Simulation summary

Measurements on CTi (Fm-3m) find a bulk modulus of 240.1 GPa. PBE0 predicts that cubic CTi has a bulk modulus B of 279 GPa.
In the lab, Al2O3 (R-3c) shows a bulk modulus of 250 GPa (corundum). HSE06+D3 predicts that alpha-Al2O3 (space group R-3c) has a bulk modulus B of 268 GPa.
In the lab, F2Pb (Fm-3m) shows a bulk modulus of 61.1 GPa (cubic, 300 K). PBE gives F2Pb (space group Fm-3m, #225) a bulk modulus B of 67 GPa.
As measured, Sc2O3 (Ia-3) has a bulk modulus of 154 GPa. HSE06+D3 predicts that cubic Sc2O3 (space group Ia-3) has a bulk modulus B of 192 GPa.
Experimentally, Ga5O12Y3 (Ia-3d) has a bulk modulus of 175 GPa (garnet, single crystal, from measured elastic constants, Brillouin scattering). revPBE+D3 predicts that yttrium gallium garnet (Ga5O12Y3) has a bulk modulus B of 159 GPa.
Experiment gives Ta4AlC3 (P63/mmc) a bulk modulus of 260 GPa. PBEsol, Reuss's bound at 300 K, on the crystal relaxed again in that predicts that Ta4AlC3 (space group P63/mmc) has a bulk modulus B of 240 GPa.
Measurements on Ho (P63/mmc) find a bulk modulus of 40.2 GPa (hcp, 300 K). RPBE gives hcp Ho a bulk modulus B of 40 GPa.
In experiments on CdS (P63mc), the bulk modulus is 61.5 GPa. PBEsol, Reuss's bound at 300 K, on the crystal relaxed again in that predicts that cubic CdS (space group F-43m, #216) has a bulk modulus B of 60 GPa.
As measured, Pb (Fm-3m) has a bulk modulus of 44 GPa (approximate value). MS2 gives fcc Pb a bulk modulus B of 50 GPa.
Measurements on As2Pt (Pa-3) find a bulk modulus of 224 GPa (cubic pyrite, powder, synchrotron X-ray diffraction in diamond anvil cell). LDA predicts that sperrylite (As2Pt) has a bulk modulus B of 164 GPa.
LAK predicts that cubic perovskite Cl3MnTl (space group Pm-3m, #221) has a bulk modulus B of 41 GPa.
As measured, AgMg (Pm-3m) has a bulk modulus of 67.6 GPa (beta', single crystal, 150 K, from single-crystal elastic constants). optB88-vdW predicts that CsCl-type AgMg has a bulk modulus B of 68 GPa.